DFT results

With rev-vdW-DF2, we obtain for Pd2SeS3 (space group Pc) (+0.8% biaxial strain in the (001) plane) a unit-cell edge length a of 7.434 Å, a unit-cell edge length b of 5.639 Å, a c-axis length of 5.671 Å, a density of 5.421 g/cm3, a ⟨d_NN⟩ of 2.241 Å and a shortest center-to-vertex distance in the S coordination polyhedron of 2.103 Å. With r²SCAN, we obtain for NbWMoSi6 (space group Fmm2) a unit-cell edge length a of 4.568 Å, a unit-cell edge length b of 7.926 Å, a c-axis length of 13.70 Å, a density of 7.245 g/cm3, a ⟨d_NN⟩ of 2.618 Å and a shortest center-to-vertex distance in the Nb coordination polyhedron of 2.636 Å. With r²SCAN, we obtain for Ta2Nb3N5 (space group C2/m) a unit-cell edge length a of 10.43 Å, a unit-cell edge length b of 3.064 Å, a c-axis length of 7.670 Å, a density of 10.96 g/cm3, a ⟨d_NN⟩ of 2.156 Å and a lattice angle β of the conventional cell of 118.5 deg. Calculations on Au3Cu (space group Pm-3m) with GGA-PBE yield a unit-cell edge length a of 4.042 Å, a density of 16.46 g/cm3 and a ⟨d_NN⟩ of 2.858 Å. When Au3Cu (Pm-3m) is measured, a = 3.985 Å (cP4). With GGA-PBEsol, we obtain for Pb6SnS7 (space group R-3) a unit-cell edge length a of 11.01 Å, a c-axis length of 10.17 Å, a density of 7.407 g/cm3 and a ⟨d_NN⟩ of 2.916 Å. With GGA-PBEsol, we obtain for GaAl3P3As (space group R3m) (+2% strain applied along the [0001] axis) a unit-cell edge length a of 3.883 Å, a c-axis length of 38.99 Å, a density of 3.116 g/cm3, a ⟨d_NN⟩ of 2.389 Å, a shortest center-to-vertex distance in the P coordination polyhedron of 2.381 Å and a maximum first-shell bond length around phosphorus of 2.395 Å. Calculations on TaMoC2 (space group P-3m1) with GGA-PBEsol yield a unit-cell edge length a of 2.976 Å, a c-axis length of 5.668 Å, a density of 11.50 g/cm3 and a ⟨d_NN⟩ of 2.216 Å. Calculations on RuFe (space group Pm-3m) with GGA-PBE yield a unit-cell edge length a of 2.955 Å, a density of 10.10 g/cm3 and a ⟨d_NN⟩ of 2.559 Å. Calculations on CuPt-ordered InGaAs2 (space group R3m) with GGA-PBEsol yield a unit-cell edge length a of 4.160 Å, a c-axis length of 20.44 Å, a density of 5.438 g/cm3, a ⟨d_NN⟩ of 2.506 Å, a shortest center-to-vertex distance in the In coordination polyhedron of 2.587 Å and a maximum first-shell bond length around indium of 2.630 Å. Calculations on Ba2Sn (space group Pnma) (+3% strain applied along the [001] axis) with GGA-PBE yield a unit-cell edge length a of 8.724 Å, a unit-cell edge length b of 5.647 Å, a c-axis length of 11.04 Å, a density of 4.806 g/cm3, a ⟨d_NN⟩ of 3.609 Å and a shortest center-to-vertex distance in the Ba coordination polyhedron of 3.570 Å. Calculations on Cu6SnGe (space group Pmm2) with GGA-PBEsol yield a unit-cell edge length a of 4.197 Å, a unit-cell edge length b of 5.433 Å, a c-axis length of 4.576 Å, a density of 9.114 g/cm3 and a ⟨d_NN⟩ of 2.576 Å. With GGA-PBE, we obtain for BaPt2S3 (space group P41212) (biaxially strained by -1.6% in the (001) plane) a unit-cell edge length a of 6.757 Å, a c-axis length of 12.57 Å, a density of 7.220 g/cm3, a ⟨d_NN⟩ of 2.472 Å, a shortest center-to-vertex distance in the Pt coordination polyhedron of 2.305 Å and a maximum first-shell bond length around platinum of 2.349 Å. In experiments on unstrained BaPt2S3 (P41212), a = 6.765, c = 12.349 Å (diffraction). Calculations on In8GeSiO16 (space group P-1) with GGA-PBEsol yield a unit-cell edge length a of 6.425 Å, a unit-cell edge length b of 6.709 Å, a c-axis length of 8.317 Å, a density of 6.212 g/cm3, a ⟨d_NN⟩ of 1.976 Å and a shortest center-to-vertex distance in the O coordination polyhedron of 1.739 Å. Calculations on ScLaBiAlO6 (space group R3) with DFT-LDA yield a unit-cell edge length a of 5.486 Å, a c-axis length of 13.50 Å, a density of 7.301 g/cm3 and a ⟨d_NN⟩ of 2.011 Å. With PBE+D3(BJ), we obtain for CoSnH3 (space group Cmcm) a unit-cell edge length a of 3.237 Å, a unit-cell edge length b of 13.18 Å, a c-axis length of 4.684 Å, a density of 6.005 g/cm3, a ⟨d_NN⟩ of 1.481 Å and a shortest center-to-vertex distance in the Co coordination polyhedron of 1.592 Å. With GGA-PBEsol, we obtain for calcite-type VBO3 (space group R-3c) (+1.2% biaxial strain in the (0001) plane) a unit-cell edge length a of 4.653 Å, a c-axis length of 14.20 Å, a density of 4.108 g/cm3, a ⟨d_NN⟩ of 1.515 Å, a shortest center-to-vertex distance in the O coordination polyhedron of 1.389 Å and a maximum first-shell bond length around oxygen of 1.389 Å. Measurements on unstrained VBO3 (R-3c) find a = 4.573, c = 14.32 Å (diffraction).